Simulation summary

In4GaP3As2 (space group Cm) by PET-MAD-S 1.6 (machine-learned potential) → elastic Debye temperature 280.5 K
Sr2Ca3Ni2 (space group C2/m), with the lattice vectors of Sr2Ca3Pt2 by r2SCAN meta-GGA → density of states within about 0.2 eV of the Fermi level 0.473 states/eV per atom, shear modulus (Hill average) 12.71 GPa, Young's modulus (Hill average) 32.54 GPa, Poisson's ratio (Hill average) 0.280, longitudinal speed of sound in a polycrystal 3.649 km/s, transverse speed of sound in a polycrystal 2.018 km/s
MnFe3PtNi (space group Pmm2), P = 2.5 GPa by HSE06 hybrid DFT → calculated band gap 0.00 eV
Y2ScTiO6 (space group R-3) by DFT (PBEsol) → reflectance at 589 nm 12.42 %, refractive index at 589 nm 2.075, extinction coefficient at 589 nm 0.148, refractive index at 193 nm 2.610, extinction coefficient at 193 nm 1.118
InAlPSb (space group Pmmm) by PET-OMAD-S (machine-learned potential) → formation energy 0.26 eV per atom
C3S8 (space group P-1), P = 1 GPa by HISS → calculated band gap 2.40 eV
YGaCl6 (space group R-3) by DFT (PBEsol) → formation energy -1.69 eV per atom
AuScSe2 (space group P3m1) by PET-OMAD-S+D3(BJ) (machine-learned potential) (remark: without LO-TO splitting) → highest zone-center phonon 256 cm⁻¹
Na2TcFCl5 (space group I4mm) by SevenNet-0 (machine-learned potential) (remark: doubtful: it relaxed to a cell whose proportions differ from the given one's by over 8%; without LO-TO splitting) → highest zone-center phonon 489 cm⁻¹
HfCr4Al3 (space group P4/mmm) by HSE06 hybrid DFT (remark: doubtful: it relaxed to a cell whose proportions differ from the given one's by over 8%) → bulk modulus 85 GPa
Pt4Co4Si3Ge (space group Pm) by DFT (PBEsol) → volume 12.6 Å³ per atom
carbon dioxide (CO2) (space group P4_2/mnm), P = 3 GPa by HSE06+D3 (remark: doubtful: two programs disagree under rVV10) → electron effective mass 0.75 electron masses
HfAuAg (space group I4mm) by r2SCAN meta-GGA → formation energy -0.32 eV per atom
C10H12N2O4 (space group P-1) by r2SCAN+D3(BJ) → volume 8.6 Å³ per atom; vs expt.: volume = 9.23 Å³/atom (294 K, diffraction)
Ti3Ni3PtAs4 (space group Cm) by DFT (PBEsol) → formation energy -0.70 eV per atom
B4BiAsSb2 (space group Amm2), +0.8% biaxial strain in the (001) plane by r2SCAN meta-GGA → median energy of the optical transitions 4.727 eV, energy relative to the unstrained cell 1.461 meV/atom, mean in-plane stress, positive in tension 1.708 GPa
cobaltic chloride (CoCl3) (space group C2/m) by r2SCAN+rVV10 → shear modulus (Hill average) 18.55 GPa, Young's modulus (Hill average) 46.44 GPa, Poisson's ratio (Hill average) 0.252
CsCrSO6 (space group P312), spins up-up-down by r2SCAN meta-GGA → largest spin moment on one atom 1.202 μB, energy relative to the parallel start 0.317 meV per Cr atom
Ag3BiSe4 (space group Fmm2) by SOGGA → density of states within about 0.4 eV of the Fermi level 0.584 states/eV per atom
BiSb3Te6 (space group C2/m), C2/m atomic arrangement with 47% mixed pairs by PET-OMat-S (machine-learned potential) → volume 33.4 Å³ per atom
Au2CuIn (space group P4/mmm) by MACE-MPA-0 (machine-learned potential) → shear modulus (Hill average) 17.04 GPa, Young's modulus (Hill average) 48.49 GPa, elastic constant C11 126.8 GPa, elastic constant C12 86.74 GPa, elastic constant C13 98.07 GPa, elastic constant C33 128.0 GPa
BaSi2 (space group P6/mmm) by rev-vdW-DF2 → density of states within about 0.2 eV of the Fermi level 0.618 states/eV per atom, mean Fermi velocity 5.318 10⁵ m/s
UNI, ultrathin sheet by PBEsol+SOC → electron affinity 3.88 eV
trilithium vanadate (Li3VO4) (space group I-42m) by MACE-MPA-0 (machine-learned potential) → volume 11.2 Å³ per atom; vs expt.: Li3VO4 (Pmn21): volume = 10.65 Å³/atom (diffraction)
FePtNi14 (space group Amm2), biaxially strained by -0.75% in the (100) plane by r2SCAN meta-GGA → volume 10.9 Å³ per atom
AgCd2AlTe4 (space group I-42m) by r2SCAN meta-GGA → volume 32.9 Å³ per atom
Ti4NiCu3 (space group Pmm2) by DFT (PBEsol) → formation energy -0.20 eV per atom
C10H18Br2N4S2Sn (space group P-1), at 6 GPa by r2SCAN+D3(BJ)-ATM → volume 8.9 Å³ per atom; vs expt.: C10H18Br2N4S2Sn (P-1) at ambient pressure: volume = 11.75 Å³/atom (293 K, diffraction)
YAlCl6 (space group C2) by r2SCAN+D3(BJ) → volume 25.8 Å³ per atom
CaAuP (space group I-4m2) by HSE06 hybrid DFT → density of states within about 0.2 eV of the Fermi level 0.151 states/eV per atom, shear modulus (Hill average) 28.88 GPa, Young's modulus (Hill average) 77.23 GPa, elastic constant C11 125.7 GPa, elastic constant C12 42.47 GPa, elastic constant C13 55.21 GPa
Ni4Au3 (space group I4/mmm) by PET-OMat-S (machine-learned potential) → formation energy 0.08 eV per atom
Ti5Cd3 (space group Cmmm) by PET-MAD-S 1.6 (machine-learned potential) → shear modulus (Hill average) 42.72 GPa, Young's modulus (Hill average) 112.3 GPa, Poisson's ratio (Hill average) 0.314, longitudinal speed of sound in a polycrystal 4.877 km/s, transverse speed of sound in a polycrystal 2.539 km/s, elastic Debye temperature 322.4 K